Within DFT-HSE06, Mg3NF3 (Pm-3m) is found to have a theoretical direct band gap of 5.41 eV.

Within DFT-HSE06, triclinic S$_{3}$O$_{4}$Cl$_{4}$ (No. 1) is found to have a theoretical direct band gap of 3.74 eV.

triclinic LuCu$_{5}$S$_{4}$ (No. 2) (no spin) was studied in DFT-PBE, where its theoretical direct band gap equals 1.11 eV.

hexagonal NaZnAs (No. 187) was studied in DFT-r2SCAN, where its theoretical direct band gap equals 0.78 eV.

monoclinic LaTiO$_{3}$Cl (No. 12) was studied in r²SCANh, where its theoretical direct band gap equals 4.72 eV, its mass density equals 4.54 g/cc and its energy relative to competing phases equals 17 meV/atom.

B2O3 (P2) was studied in DFT-r2SCAN, where its theoretical direct band gap equals 7.10 eV.

YScF6 (Fm-3m) was studied in PBE0, where its theoretical direct band gap equals 10.16 eV and its mass density equals 2.79 g/cc.

tetragonal Na$_{2}$ZnS$_{2}$ (No. 111) was studied in DFT-HSE06, where its theoretical direct band gap equals 3.19 eV.

monoclinic MnSc$_{2}$CrO$_{6}$ (No. 14) was studied in DFT-HSE06, where its theoretical direct band gap equals 3.49 eV.

monoclinic LiTaOF$_{4}$ (No. 12) was studied in DFT-HSE06, where its theoretical direct band gap equals 6.15 eV.

rhombohedral molybdenum disulfide (No. 166) was studied in DFT-HSE06, where its theoretical direct band gap equals 2.14 eV.

Lu2HgF8 (C2/m) was studied in DFT-HSE06, where its theoretical direct band gap equals 5.37 eV.

Within DFT-HSE06, monoclinic BiHgS$_{2}$Cl (No. 12) is found to have a theoretical direct band gap of 2.56 eV.

trigonal CdZnO$_{2}$ (No. 156) was studied in DFT-HSE06, where its theoretical direct band gap equals 1.51 eV, its mass density equals 6.20 g/cc and its energy relative to competing phases equals 62 meV/atom.

cubic potassium tetrafluorozincate (No. 227) was studied in DFT-HSE06, where its theoretical direct band gap equals 7.30 eV.

cubic sodium trifluoroberyllate (No. 221) was studied in DFT-r2SCAN, where its theoretical direct band gap equals 9.53 eV.

orthorhombic silica (No. 63) was studied in DFT-PBE, where its theoretical direct band gap equals 4.02 eV. When SiO2 (P42/mnm) is measured, the optical gap is 8.75 eV (single crystal, 290 K, optical absorption threshold).

Within r²SCAN+rVV10, monoclinic VMoNF$_{5}$ (No. 7) is found to have a theoretical direct band gap of 0.59 eV.

CsCu2I3 (Cmcm) was studied in r²SCANh, where its theoretical direct band gap equals 3.12 eV and its mass density equals 4.92 g/cc. In the lab, it shows a density of 5.01 g/cm³ (single crystal).

Within DFT-HSE06, MgBe2As2 (P-3m1) is found to have a theoretical direct band gap of 3.16 eV.

Within DFT-HSE06, monoclinic Na$_{2}$Li$_{3}$(N$_{3}$)$_{5}$ (No. 12) is found to have a theoretical direct band gap of 5.43 eV.

TlBr (P-6m2) was studied in DFT-HSE06, where its theoretical direct band gap equals 2.82 eV. In the lab, TlBr (Pm-3m) shows a smallest direct gap of 3.05 eV (optical).

Within DFT-HSE06, tetragonal Na$_{2}$LaAuO$_{3}$ (No. 123) is found to have a theoretical direct band gap of 2.72 eV.

Within DFT-HSE06, monoclinic Li$_{2}$AgLuCl$_{6}$ (No. 5) is found to have a theoretical direct band gap of 5.39 eV.

Within HSEsol, sulvanite-type Cu$_{3}$NbTe$_{4}$ is found to have a theoretical direct band gap of 2.04 eV, a mass density of 6.39 g/cc and an energy relative to competing phases of -67 meV/atom.

Within DFT-HSE06, rhombohedral Na$_{3}$SmBr$_{6}$ (No. 148) (remark: 4f levels left out) is found to have a theoretical direct band gap of 5.69 eV.

Within DFT-HSE06, trigonal BaGeTeO$_{6}$ (No. 149) is found to have a theoretical direct band gap of 5.29 eV, a mass density of 5.47 g/cc and an energy relative to competing phases of -61 meV/atom.

Within DFT-HSE06, Cs3Lu7Se12 (Pnnm) is found to have a theoretical direct band gap of 2.23 eV.

rhombohedral magnesium silicon nitride (No. 166) was studied in DFT-HSE06, where its theoretical direct band gap equals 6.72 eV. Measurements on MgSiN2 (Pna21) find a smallest direct gap of 6.35 eV (film, optical transmittance).

Within DFT-HSE06, hexagonal KTlSeO$_{3}$ (No. 173) is found to have a theoretical direct band gap of 3.26 eV.

Within DFT-PBE, NaBF4 (I-42m) is found to have a theoretical direct band gap of 8.17 eV.

Within DFT-HSE06, monoclinic TlMn$_{3}$O$_{6}$ (No. 12) is found to have a theoretical direct band gap of 1.92 eV.